First-principles data

| Formula | Symmetry | Case | experiment | Theory | Remark | Result |
|---|---|---|---|---|---|---|
| MnGa2S4 | I-4 | - | - | DD-r2SCANH | - | magnetic moment per atom 0.71 μ_B/atom |
| Ca2CdSO6 | R-3 | - | - | DFT-PBEsol | - | static relative permittivity 17.9 |
| rock-salt SrO | Fm-3m | under 4 GPa pressure | SrO (Fm-3m) at ambient pressure: volume 14.99 Å³/atom (diffraction) | PET-OMat-S (machine-learned potential) | - | V/N 16.9 Å³/atom |
| Ta2V2CN | P-3m1 | - | - | PET-MAD-S 1.6 (machine-learned potential) | - | formation energy from the elements -0.81 eV/atom |
| BaMg4Ga2Si | P4/mmm | - | - | HSE12 | - | lowest optical-branch frequency at the BZ center (negative for an imaginary mode) 92.34 cm^-1 |
| HfRhNiSn | F-43m | - | - | SevenNet-0 (machine-learned potential) | - | elastic constant C11 128.6 GPa; elastic constant C12 153.0 GPa; elastic constant C44 -17.54 GPa |
| alpha-MgH2 | P42/mnm | under 1.5 GPa pressure | - | PET-OMAD-S (machine-learned potential) | - | elastic constant C11 54.30 GPa; elastic constant C12 63.85 GPa; elastic constant C13 38.89 GPa; elastic constant C33 133.1 GPa; elastic constant C44 34.23 GPa |
| YTaGe | P4/nmm | - | - | vdW-DF-cx | - | average DOS within approximately ±0.2 eV of the Fermi level 0.978 states/eV per atom |
| MgTiIrGa | F-43m | under uniaxial strain of -1% in the [111] direction | - | PBEsol on HSE06 bands + SOC | - | directionally averaged hole mobility at 300 K 89.63 cm²/(V s); μh along the stress axis at 300 K 100.1 cm²/(V s); 300 K mobility of holes averaged over directions perpendicular to the stress 84.38 cm²/(V s) |
| B19 MoRh | Pmma | - | - | DFT-r2SCAN | - | V/N 14.5 Å³/atom |
| NbAuLi | Cmme | under 3 GPa pressure | - | HISS | - | calculated band gap 0.00 eV |
| In4NP3 | R3m | - | - | PET-OMAD-S (machine-learned potential) | - | V/N 22.8 Å³/atom |
| Pt3CuAl2 | P3m1 | +3.6% biaxial strain in the (0001) plane | - | DFT-PBEsol | without LO-TO splitting | ω_max(Γ) 387 cm^-1 |
| HgZn2S2Te | P3m1 | - | - | HISS | - | calculated band gap 1.08 eV |
| Ba3SrCd2Sb4 | Cm | - | - | SevenNet-0 (machine-learned potential) | - | bulk modulus K 31 GPa |
| TiAl | P21/m | - | - | r2SCAN+rVV10+SOC | - | V/N 15.9 Å³/atom |